Computed values

Calculations on CaSrGeO4 [Cmcm, No. 63] with r²SCAN yield an E_f of -2.71 eV atom⁻¹. Calculations on iron(II) sulfide [P6_3/mmc, No. 194] with MS-PBEl yield an E_f of -0.19 eV atom⁻¹. As measured, FeS (troilite, P-62c) has a formation enthalpy of -100 kJ/mol, or -0.5182 eV/atom (298.15 K). With PBEsol+SOC, we obtain for the Nb-Rh compound NbRh [Pmma, No. 51] a computed bandgap of 0.00 eV. When it is measured, the band gap is 0 eV (B19, a metal, no gap). Calculations on WMo2CrC4 (tungsten molybdenum chromium carbide) [Pmm2, No. 25] (Pmm2 order with 44% unlike pairs) with r²SCAN yield a density of states within about 0.4 eV of the Fermi energy of 0.238 states/eV per atom. Calculations on molybdenum disulphide [Pa-3, No. 205] (at 2 GPa) with r2SCAN+rVV10 yield a net magnetization of 0.67 μB per atom. With LDA, we obtain for PuPt2Si2 (plutonium platinum silicide) [P4/nmm, No. 129] (remark: not the ground state) a computed bandgap of 0.00 eV. Calculations on potassium zinc chloride [C2/m, No. 12] with GGA-PBEsol yield a Debye temperature from elastic constants of 212.8 K. With GGA-PBEsol, we obtain for BaAg2TiTeS2Se [P1] a volume per atom of 25.9 A^3/atom. With GGA-PBEsol, we obtain for Rb2SiSb2 [Ibam, No. 72] (remark: doubtful) a one-third of the trace of the high-frequency dielectric tensor of 7.992 and a directionally averaged long-wavelength refractive index of 2.827. With MACE-MPA-0 (machine-learned potential), we obtain for the Co-Pt-Pd-Ni compound Co3Pt2Pd2Ni [P-4m2, No. 115] a second-order elastic constant C44 of 125.7 GPa, a ν_H of 0.305, a v_L (polycrystal) of 5.049 km/s, a v_t (polycrystal) of 2.675 km/s and a Debye temperature from elastic constants of 374.3 K. Calculations on the Zr-Fe-Zn compound Zr3Fe8Zn [R3m, No. 160] (spins ferromagnetic) with r²SCAN yield a net magnetization of 1.15 μB per atom. Calculations on TaBAsO [P4/nmm, No. 129] with GGA-PBEsol yield an E_f of -0.25 eV atom⁻¹. Calculations on the Hf-Zr-Pt-In compound HfZrPt12In2 [I4/mmm, No. 139] (+4.5% biaxial strain in the (110) plane) with GGA-PBEsol yield a density of states within about 0.4 eV of the Fermi energy of 0.477 states/eV per atom, a strain energy of 46.83 meV/atom and a mean in-plane normal stress in the tension-positive convention of 9.566 GPa. Calculations on In5P2As3 [I-4m2] (+1.6% biaxial strain in the (110) plane, other dimensions held) with GGA-PBEsol yield a computed bandgap of 0.00 eV. Experiment gives In5P2As3 (alloy, F-43m) a band gap of 0.79 eV (film, 77 K, photoluminescence). Calculations on La3ZrIr2Rh2 [P4mm] (on the lattice of Y3ZrIr2Rh2) with GGA-PBEsol yield a density of states within about 0.2 eV of the Fermi energy of 0.556 states/eV per atom. With TPSS, we obtain for SnMg2SiN4 [I-42m, No. 121] a directional harmonic mean hole mass ⟨1/m_h*⟩⁻¹ of 1.359 m_e. With HSE06, we obtain for LaCe2SnO (lanthanum cerium tin oxide) [P4/mmm, No. 123] a density of states within about 0.2 eV of the Fermi energy of 0.714 states/eV per atom, a spin polarisation in the vicinity of the Fermi level of 14.02 % and a maximum local spin moment of 1.015 μB. With GGA-PBEsol, we obtain for ordered Ga0.5Al0.5P [P3m1, No. 156] (+2% biaxial strain in the (0001) plane, other dimensions held) a directional harmonic mean hole mass ⟨1/m_h*⟩⁻¹ of 0.386 m_e, a strain energy of 9.912 meV/atom and a mean in-plane normal stress in the tension-positive convention of 3.883 GPa. With r²SCAN, we obtain for the Rh-Pt-Cu compound Rh6PtCu [C2/m, No. 12] (on the lattice of Rh6NiCu) a density of states within about 0.2 eV of the Fermi energy of 1.128 states/eV per atom. Calculations on gray arsenic [R-3m, No. 166] (+3% uniaxial strain along [11-20]) with r2SCAN+D3(BJ) yield a volume per atom of 21.8 A^3/atom. When unstrained As (R-3m) is measured, the volume is 21.53 Å³/atom (diffraction). With HSE06, we obtain for InGa4Sb5 [Cm] a crystal density of 5.528 g/cm3, a mean nearest-neighbour (NN) spacing of 2.674 Å, a unit-cell parameter a of 14.59 Å, a lattice parameter b of 4.399 Å, a c of 10.78 Å and a conventional-cell β of 119.5 degrees. Calculations on Pt4NbSe8Te2 [P3m1, No. 156] with r2SCAN+D3(BJ) yield a unit-cell parameter a of 3.732 Å, a c of 27.90 Å, a crystal density of 8.686 g/cm3, a mean nearest-neighbour (NN) spacing of 2.560 Å, a distance from niobium to the closest atom in its first coordination shell of 2.630 Å and a longest Nb–X distance (X = first-shell neighbor) of 2.824 Å. Calculations on the V-Co compound VCo3 [Pm-3m, No. 221] (+1.6% biaxial strain in the (001) plane) with PET-OMat-S (machine-learned potential) yield a strain energy of 5.270 meV/atom and a mean in-plane normal stress in the tension-positive convention of 4.678 GPa. Calculations on C9H4Cl3IO [P-1, No. 2] (at 6 GPa) with N12 yield a directional harmonic mean hole mass ⟨1/m_h*⟩⁻¹ of 2.131 m_e.